FeMn2LiTe4 [No. 121] by r2SCAN+rVV10 => bulk modulus 37 GPa
In11Ni2Co5 [No. 5] by r²SCAN => bulk modulus 90 GPa
dibismuth triselenide (Bi2Se3) [No. 70] by r2SCAN+D4 => bulk modulus 28 GPa [observed: Bi2Se3 (R-3m): bulk modulus = 32.9 GPa (powder, equation-of-state fit)]
ErFeC [P42/mmc] by r²SCAN => bulk modulus 124 GPa
ZnCdTe2 [No. 115] by r2SCAN+rVV10 => bulk modulus 47 GPa
Ni13Fe3 [No. 187] by r²SCAN => bulk modulus 211 GPa
NiAg2Cl6 [No. 12] by r2SCAN+U => bulk modulus 14 GPa
Ir3Ru2Ti3Si2O20 [No. 35] by r2SCAN+U => bulk modulus 271 GPa
perovskite BaZrS3 [Pnma] by r²SCAN => bulk modulus 54 GPa
InCdPd2Co2Sc2 [No. 99] by r²SCAN => bulk modulus 110 GPa
Ni3Na2Cl8 [No. 166] by r2SCAN+U => bulk modulus 33 GPa
AuCd2TlS4 [No. 87] by r²SCAN => bulk modulus 39 GPa